Computed values

oxygen vacancy occupied by one hydrogen atom in low-density amorphous InGaZnO4 (ρ = 5.24 g/cm³), q = +1, d(H–In) = 1.86 Å, 1.94 Å, d_min(H···O) = 2.71 Å by DFT (r2SCAN) (remark: a learned potential made the glass; this method's wavenumbers just missed their lab check) → highest hydrogen mode frequency, harmonic 1514 1/cm, QTAIM charge of H -0.44 e
β-phase Si3N4 (0001) surface with areal densities of 6.0 NH2/nm² and 6.0 NH/nm², band of the scissor of CH2 bonded to two C (one mode per cell) at the reacting site after the step N-H* + Si(nPr)Cl3 → N-Si(nPr)Cl2* + HCl, cell covering 1.5 square nanometres by rev-vdW-DF2 (remark: not checked against measurements; the product may have lower forms) → out-of-plane IR intensity per cell 0.4 km/mol
bare m-HfO2(001) surface, etch step *HfF2 + HF(g) → *HfF2-F + H (on 1 O) (HF splitting its H-F bond; once the site has reacted with 2 HF), simulation cell with a 1.06 nm² cross-section parallel to the surface by rev-vdW-DF2//r2SCAN+rVV10 (remark: not checked against measurements; other bonds change too; the surface is metastable, as it has a lower form) → reaction energy of the same dissociation from separated reactants to the lowest-energy product found (bonding may differ from the equation) -1.40 eV
lithium tantalate [#161], LiNbO3 prototype, fully relaxed shear in the (01-12)[01-1-1] slip system by DFT (r2SCAN) → Li-O bond length (most elongated bond of this type) under a shear strain of 14% 2.214 Å, Li-O bond length (most elongated bond of this type) under a shear strain of 14.9% 2.231 Å, Li-O bond length (most elongated bond of this type) under a shear strain of 15.8% 2.248 Å
interstitial H in amorphous In-Ga-Zn oxide (In:Ga:Zn = 1:1:4), charge -1, as a hydroxyl whose O is bonded to Zn at 2.04 Å, Zn at 2.16 Å, Zn at 2.19 Å, with the next O 2.78 Å from H by DFT (r2SCAN) (remark: a learned potential made the glass; this method's wavenumbers just missed their lab check) → harmonic ν(O-H) 3760 1/cm, O-H bond length 0.964 Å, QTAIM charge of H 0.54 e
amorphous In-Ga-Zn oxide (In:Ga:Zn = 3:1:2), O atom (bonded to 2 In and 2 Zn; 3.14 Å from the defect) at interstitial H (charge +1; as a hydroxyl; nearest metals In at 2.4 Å, In at 2.6 Å, In at 2.8 Å, In at 2.9 Å and In at 3.4 Å) by HSE06 on r2SCAN geometries (remark: such values missed their lab check; a learned potential made the glass) → C_Q(¹⁷O) -2.74 MHz
fcc Rh Σ5 (001) twist grain boundary containing Zn, substitutional at the most open Rh site, one solute per 0.72 nm² by DFT (r2SCAN) (remark: this method missed its lab check) → dopant or impurity segregation energy, bulk Rh substitutional site as zero (negative if trapped) -0.21 eV
carbon [#227], defect pair of the vacancy and nitrogen on a lattice site, -1 charge state, spin-1, near-C_3v symmetry by PBEsol on HSE06 geometries → total carbon spin population 1.99 electrons, total nitrogen spin population 0.01 electrons
face-centered cubic iridium, defect pair of the vacancy and titanium on a lattice site, most stable configuration on the diffusion path by DFT-PBEsol (remark: a rival form or path lies close; this method missed its lab check) → P_min, lowest principal value of the elastic dipole tensor P_ij (P > 0 for expansion) -13.2 eV, intermediate eigenvalue of the elastic dipole tensor (positive for lattice expansion) -11.0 eV, maximum eigenvalue of the elastic dipole tensor P_ij (positive = expansive) -10.1 eV
a-SiO2 with a surface OH coverage of 4.1 per nm², HfCl4 adsorbed on a full inhibitor layer of butanoic acid (bound by nPrCOOH + OH* → C4H7O2* + H2O; 3.4 per nm²), 1.45 nm² surface unit cell, gas-phase pressure of 10 Pa by transition-state theory on ωB97M-V//r2SCAN+rVV10 (remark: not checked against measurements; one patch of a glass that a learned potential made; the slab has a lower form; with estimated vibrations) → log10 of the equilibrium site occupancy (fraction of sites) by the intact molecule at 250 °C, neglecting reactions 0.0
gaseous RhH(PF3)4, name: hydridotetrakis(trifluorophosphine)rhodium by ωB97X-D3(BJ) → Rh Hirshfeld charge -0.02 e, H Hirshfeld charge -0.05 e, least positive Hirshfeld charge on one trifluorophosphine ligand 0.01 e, most positive Hirshfeld charge on one trifluorophosphine ligand 0.05 e
NH adsorbed on bare C54-TiSi2(001), coverage 0.64 per nm², intact by optB88-vdW (remark: not checked against measurements; may include a relaxation of the slab itself; the thin slab distorts; the surface is metastable, as it has a lower form) → adsorption energy E_ads (negative = exothermic) -5.61 eV
gas-phase ion-pair formation e⁻ + ZrCl2(NMe2)2 → ZrCl(NMe2)2⁺ + Cl⁻ + e⁻ by ωB97M-V//ωB97X-D3(BJ) (remark: not checked against measurements) → 0 K thermochemical threshold energy 7.59 eV
the reaction Ru(Me-amd)2(CO)2* + O* → Ru(CH3NC(CH2)NCH3)(Me-amd)(CO)2* + OH* on Ru(10-11), Me-amd: N,N'-dimethylacetamidinate by harmonic transition-state theory on RPBE//rev-vdW-DF2 (remark: the barrier may be too low, as DFT didn't follow the whole path) → log10 of the forward rate constant in s⁻¹ at 200 °C, per site at unit coverages 2.5, log10 of the forward rate constant in s⁻¹ at 300 °C, per site at unit coverages 4.3, log10 of the forward rate constant in s⁻¹ at 400 °C, per site at unit coverages 5.5, log10 of the site-normalized backward rate constant in s⁻¹ at unit coverages, 300 °C 9.2
rutile-phase TiO2 doped substitutionally with 1 Al in place of Ti and interstitially with 1 H per 8 formula units, (110) film with in-plane lattice fixed to MoO2, most favorable arrangement found, P1 symmetry, a ≤ b in the ideal rutile frame by r2SCAN+rVV10 (remark: not checked against measurements) → a 4.682 Å, lattice constant b 4.797 Å, c-axis length 2.781 Å, unit-cell volume per formula unit (V/Z) 31.21 Å^3, maximum deviation from 90° of the angles between lattice vectors 1.8 deg
gas-phase dissociative electron attachment e⁻ + SiH(NMe2)2 → SiH(NMe2) + NMe2⁻ by ωB97M-V//ωB97X-D3(BJ) (remark: not checked against measurements) → 0 K thermochemical threshold energy 1.60 eV
pristine molybdenum (110) substrate, C atom (bonded to 2 C and S, and to Mo of the surface) of intact adsorbed PhSH, adsorbate coverage of 0.89 per nm² by r2SCAN on r2SCAN+rVV10 geometries (remark: at best metastable, as a reacted form is lower) → ground-state QTAIM charge of C -0.29 e, Bader charge on C in the core-hole state, including the charge of the hole -1.24 e, number of electrons gained by the adsorbate on core-hole formation from Bader analysis, which overestimates the charge transfer 0.97
magnesium ruthenium boride Mg2Ru5B4 [#55], r²SCAN geometry, c < a < b setting by LAK → areal ballistic conductance for transport normal to the (001) plane 0.527 ×10¹⁵ S/m², areal ballistic conductance for transport normal to the (100) plane 0.265 ×10¹⁵ S/m², areal ballistic conductance for transport normal to the (010) plane 0.401 ×10¹⁵ S/m², areal ballistic conductance for transport normal to the (110) plane 0.344 ×10¹⁵ S/m², areal ballistic conductance for transport normal to the (101) plane 0.512 ×10¹⁵ S/m², areal ballistic conductance for transport normal to the (011) plane 0.522 ×10¹⁵ S/m²
wurtzite-type AlN with gallium substituted on 8.33% and gadolinium on 8.33% of the cation sites, fully relaxed, single Al40Ga4Gd4N48 SQS by hybrid DFT (HSE06) (remark: the same calculation in r2SCAN+rVV10 missed its lab check) → ε∞ (E ⊥ c) 4.51, extraordinary component of the high-frequency dielectric tensor, E ∥ c 4.63
Si0.5Ge0.5(100)-(2×1), with one H on each dimer atom, band of the antisymmetric deformation of CH3 bonded to N (11 modes per cell) at the reacting site after the step Si-H* + Hf(NMe2)4 → Si-Hf(NMe2)3* + HNMe2, 1.2 nm² cell by DFT-PBEsol (remark: not checked against measurements; one random arrangement of the alloy; the product may have lower forms; rough, from few k-points) → in-plane infrared intensity I_x + I_y per cell 130 km/mol
nickelphosphide (trinickel phosphide) by rev-vdW-DF2 → V/N 10.9 A^3/atom [expt.: volume 10.98 Å³/atom (diffraction)]
amorphous In-Ga-Zn oxide (In:Ga:Zn = 1:3:2), O atom (bonded to 1 In and 2 Ga; to 2 Ga without the defect; 2.57 Å from the defect) at an O vacancy holding one H (charge -1; as H on metal; the missing O was bonded to 2 In and 1 Ga; nearest metals In at 1.4 Å, In at 1.8 Å, Ga at 2.3 Å, Zn at 3.4 Å and Zn at 3.4 Å) by LAK on r2SCAN geometries (remark: such values missed their lab check; a learned potential made the glass; metals trap two of the electrons, and in HSE06 such forms are almost never as stable as charge +1) → C_Q(¹⁷O) 4.10 MHz
gaseous InClI⁻, singlet, anion of: chloroiodoindium by ωB97X-D3(BJ) → In Hirshfeld charge 0.01 e, Cl Hirshfeld charge -0.50 e, I Hirshfeld charge -0.51 e
missing O atom near the interface of Al2O3 on In0.5Ga0.5As(001) terminated by cations, 4.5 Å into the amorphous Al2O3 from interface 2, the lower cation-terminated (001) face of In0.5Ga0.5As against Al2O3, at a site bonded to 3 Al, Fermi level at the VBM of In0.5Ga0.5As, against O2 molecules by DFT (r2SCAN) (remark: one site in one model; a lower structure may be missing; not checked against measurements) → defect formation energy E_f for q = +2 3.43 eV